Calculated properties

According to DFT-PBEsol, Mo4InSe8 (F-43m) has a volume of 20.8 Å³/atom.
At the PBE+D3(BJ) level, HfZrS4 (P2/m) (-1% biaxial strain in the (100) plane) shows a lattice constant a of 5.764 Å, a lattice constant b of 3.586 Å, a lattice constant c of 6.206 Å, a density of 5.152 g/cm³, a mean distance to the nearest neighbour of 2.535 Å and a shortest distance from Hf to its first shell of neighbours of 2.531 Å.
At the DFT (LDA) level, MnSe2 (Pa-3, cubic) (spins ferromagnetic) (remark: doubtful: it includes the strain energy of another functional's geometry) shows an energy of formation of -0.33 eV/atom.
Experimentally, CuZn (Pm-3m) has a volume of 12.77 Å³/atom (diffraction). According to DFT-PBE, B2 CuZn has a volume of 13.1 Å³/atom.
At the rev-vdW-DF2 level, SnSiTe2F2 (Pmn21, orthorhombic) shows a hole mass (harmonic mean over directions) of 0.663 m_e.
Measurements on NaBr (Fm-3m) find a volume of 26.64 Å³/atom (diffraction). According to DFT-PBEsol, B1 NaBr has a volume of 26.1 Å³/atom.
In experiments on ZnSe (F-43m), the shear modulus is 29.1 GPa, the Young's modulus is 71 GPa (polycrystal), the C11 is 80.96 GPa (cubic, single crystal, 298 K, constant E), the C12 is 48.81 GPa (cubic, single crystal, 298 K, constant E), the C44 is 40.6 GPa (zinc blende) and the Poisson's ratio is 0.28 (zinc blende). According to PET-OMat-S+D3(BJ) (machine-learned potential), zinc blende ZnSe has a shear modulus (Hill average) of 27.39 GPa, a Young's modulus (Hill average) of 71.76 GPa, an elastic constant C11 of 84.95 GPa, an elastic constant C12 of 51.99 GPa, an elastic constant C44 of 38.49 GPa and a Poisson's ratio (Hill average) of 0.310.
According to DFT (LDA), CdO (P42/mnm) (remark: doubtful: it includes the strain energy of another functional's geometry) has an energy relative to the zinc blende structure of 19.47 meV/atom.
According to PBE+D4, Sr2AlSbO6 (Fm-3m, cubic) (at 10 GPa) has a volume of 11.3 Å³/atom.
According to rigid-ion Morse (force field), Ca2ZrTiO6 (Fm-3m) has a volume of 12.6 Å³/atom.
When InP (F-43m) is measured, the shear modulus is 34 GPa, the Young's modulus is 89 GPa, the Poisson's ratio is 0.292 (isotropic average of measured elastic constants) and the longitudinal speed of sound is 5.13 km/s. When InP (zincblende, F-43m) is measured, the transverse speed of sound is 3.1 km/s (300 K). At the SevenNet-l3i5 (machine-learned potential) level, rock salt InP shows a shear modulus (Hill average) of 26.30 GPa, a Young's modulus (Hill average) of 70.66 GPa, an energy relative to the wurtzite structure of 210.6 meV/atom, a Poisson's ratio (Hill average) of 0.344, a longitudinal speed of sound in a polycrystal of 4.403 km/s and a transverse speed of sound in a polycrystal of 2.149 km/s.
According to DFT (LDA), CoAg (P-6m2, hexagonal) (-3.6% uniaxial strain along [11-20], other dimensions held) has a mean distance to the nearest neighbour of 2.546 Å, a shortest distance from Co to its first shell of neighbours of 2.546 Å and a longest distance from Co to its first shell of neighbours of 2.664 Å.
According to rSCAN, Ga4SbAs3 (P-43m) has an energy of formation of -0.37 eV/atom.
Experimentally, ZrPtGe (Pnma) at ambient pressure has a volume of 16.91 Å³/atom (295 K, diffraction). According to DFT (LDA), ZrPtGe (F-43m, cubic) (at 4 GPa) has a volume of 18.3 Å³/atom.
At the DFT (LDA) level, a free-standing 2D crystal of Ti2Sn2S7Se (+3.2% uniaxial strain along a shortest lattice vector, other dimensions held) (remark: doubtful) shows a work function of 6.29 eV.
Measurements on unstrained SrTiO3 (Pm-3m) find a band gap of 3.2 eV (bulk). At the DFT-PBEsol level, cubic SrTiO3 (+1% biaxial strain in the (001) plane) shows a calculated band gap of 1.76 eV.
At the DFT-PBEsol level, LuScMn2O6 (P-3m1, trigonal) shows a net moment of 0.77 μB/atom.
At the DFT-PBE level, SiO2 (C2/c, monoclinic) (+1.6% biaxial strain in the (010) plane, other dimensions held) shows an energy relative to the unstrained cell of 1.982 meV/atom and a mean in-plane stress, positive in tension of 1.496 GPa.
According to r2SCAN+rVV10, Ag3Cu2NiSn2 (Pmm2, orthorhombic) (-0.75% biaxial strain in the (001) plane) has a density of states within about 0.2 eV of the Fermi level of 0.332 states/eV per atom.
According to DFT-r2SCAN, AlBN2 (P3m1, trigonal) (+1.5% biaxial strain in the (0001) plane) has a mean electron mass of 0.90 m_e.
At the DFT-r2SCAN level, K2NiP2O7 (P21212) shows a net moment of 0.00 μB/atom.
According to PET-MAD-S 1.6 (machine-learned potential), CaZn2PSb (P3m1, trigonal) has an energy of formation of -0.66 eV/atom.
At the DFT-r2SCAN level, ZrSi2O6 (C222, orthorhombic) (+4.5% biaxial strain in the (001) plane) shows a calculated band gap of 5.27 eV.
At the DFT (LDA) level, Zr2Ti2Si3Ge (Pm, monoclinic) (+1.2% biaxial strain in the (100) plane) shows a density of states within about 0.2 eV of the Fermi level of 0.335 states/eV per atom, an energy relative to the unstrained cell of 3.993 meV/atom and a mean in-plane stress, positive in tension of 3.310 GPa.
According to SevenNet-l3i5 (machine-learned potential), In2GaAlO6 (P-6m2, hexagonal) has a lowest optical phonon at the zone centre (negative if imaginary) of 85.59 cm⁻¹.
According to DFT-HSE06, CsAlSiO4 (C2) has a calculated band gap of 6.38 eV.
According to MACE-MPA-0+D3(BJ) (machine-learned potential), CuSbPCl (P3m1, trigonal) has an energy of formation of -0.22 eV/atom.
At the MACE-MPA-0 (machine-learned potential) level, Zn2SnSiO6 (R3, rhombohedral) shows a volume of 10.6 Å³/atom.
According to HSE06@PBE, CdZnNb2Se7 (C2) has a calculated band gap of 1.13 eV.
At the DFT-r2SCAN level, vacancy-ordered double perovskite Rb2SnBr6 (Fm-3m, cubic) (-2.25% biaxial strain in the (001) plane, other dimensions held) shows an energy relative to the unstrained cell of 3.910 meV/atom and a mean in-plane stress, positive in tension of -0.811 GPa.
At the DFT-PBE level, a sheet of GaN shows an ionization energy of 5.30 eV.
According to DFT-r2SCAN, Ti2Pt2SiGe (P-4m2, tetragonal) (-3.6% uniaxial strain along [100]) (remark: without LO-TO splitting) has a top optical phonon of 344 cm-1.